DFT results

| crystal | symmetry | system | functional | result | experimental value |
|---|---|---|---|---|---|
| tetragonal Fe2 Ni7 Pt5 | P4/mmm, tetragonal | point defect Zn_{Ni} (site 3 of 4), 14.3% Zn doping | DFT-HSE06 | density of states within about 0.4 eV of the Fermi level 0.343 states/eV per atom; spin polarisation near the Fermi level -34.62 %; net spin moment of the cell 13.89 μB; largest spin moment on one atom 3.425 μB | - |
| tetragonal Hf2 Pt2 Sc1 | P4/mbm, tetragonal | point defect Mg_{Sc}, 1 in every 6 substituted | DFT-HSE06 | density of states within about 0.4 eV of the Fermi level 0.602 states/eV per atom | - |
| LaNb26C27 | Fm-3m | - | DFT-HSE06 | density of states within about 0.4 eV of the Fermi level 0.300 states/eV per atom | - |
| tetragonal Cu1 Fe1 O3 S1 Sr2 | P4/nmm, tetragonal | - | DFT (LDA) | density of states within about 0.4 eV of the Fermi level 0.430 states/eV per atom; spin polarisation near the Fermi level -59.22 %; largest spin moment on one atom 3.385 μB | ordered moment 3.42 μB (for Fe, 1.5 K, neutron powder diffraction) |
| tetragonal Al2 Cu4 Sc1 Zn1 | P4/mmm, tetragonal | point defect Si_{Al} (8-fold site), 1 in every 8 substituted | DFT-r2SCAN | density of states within about 0.4 eV of the Fermi level 0.362 states/eV per atom | - |
| monoclinic Al1 Co1 Si1 | P21/m, monoclinic | point defect Cu_{Co}, 1 in every 12 substituted | SOGGA11 | density of states within about 0.4 eV of the Fermi level 0.461 states/eV per atom | - |
| monoclinic S6 Y5 | C2/m, monoclinic | neutral point defect V_{Y} (site 3 of 3), 33 atoms per supercell | DFT-r2SCAN | density of states within about 0.4 eV of the Fermi level 0.292 states/eV per atom | - |
| cubic Bi1 In2 Sb1 Zr12 | Fm-3, cubic | - | DFT-PBEsol | density of states within about 0.4 eV of the Fermi level 1.201 states/eV per atom; energy of mixing from Zr6InBi and Zr6InSb in the Pm-3 structure -5.369 meV/atom | - |